[PBE+D3(BJ)] Bi2Te (P-3m1), on the lattice of Bi2Se: DOS within ~0.4 eV of E_F = 0.423 states/eV per atom
[DFT-LDA] Ru5Rh (Pmm2), under uniaxial strain of +4.5% in the [100] direction: DOS within ~0.4 eV of E_F = 0.954 states/eV per atom
[DFT (PBEsol)] silver metagermanate (Pmmn) (remark: doubtful): DOS within ~0.4 eV of E_F = 0.117 states/eV per atom
[DFT (PBEsol)] TaMo5N6 (C2/m), ε = +2.4% along [010], all other strain components zero: DOS within ~0.4 eV of E_F = 0.445 states/eV per atom, strain energy = 9.740 meV/atom, tension-positive uniaxial stress = 13.06 GPa
[DFT-LDA] Y5Sb3 (P63/mcm), under uniaxial strain of -1% in the [1-100] direction: DOS within ~0.4 eV of E_F = 0.765 states/eV per atom
[DFT (PBEsol)] CoAl5 (R-3c): DOS within ~0.4 eV of E_F = 0.556 states/eV per atom, arithmetic mean of the Voigt and Reuss shear moduli = 22.14 GPa, VRH-averaged elastic modulus E = 62.32 GPa, elastic stiffness c11 = 181.1 GPa, elastic stiffness c12 = 81.79 GPa, elastic stiffness c13 = 83.04 GPa
[DFT (PBE)] trititanium pentoxide (C2/m) (remark: doubtful): DOS within ~0.4 eV of E_F = 0.401 states/eV per atom
[DFT (PBEsol)] Mg2Pt (P6222), +2% biaxial strain in the (10-10) plane, other dimensions held: DOS within ~0.4 eV of E_F = 0.359 states/eV per atom, strain energy = 8.851 meV/atom, half-trace of the in-plane stress tensor (compression negative) = 3.651 GPa
[WC] RuCoPd2Si8 (P4mm), (001) plane strained biaxially by +3%: DOS within ~0.4 eV of E_F = 0.299 states/eV per atom
[WC] spinel iron orthogermanate: DOS within ~0.4 eV of E_F = 0.467 states/eV per atom, spin polarization P close to the Fermi level = -98.67 %, largest atomic spin magnetic moment = 3.482 μB [experiment: ordered moment = 4.05 μB (for Fe, the largest amplitude of a modulated moment, at 1.8 K, by neutron diffraction, on a powder)]
[DFT (PBE)] Mo2Cr2CN3 (P-3m1): DOS within ~0.4 eV of E_F = 0.517 states/eV per atom
[SCAN] Fe2PtPd3Ni6 (Pmm2): DOS within ~0.4 eV of E_F = 0.799 states/eV per atom, spin polarization P close to the Fermi level = -62.52 %, largest atomic spin magnetic moment = 3.323 μB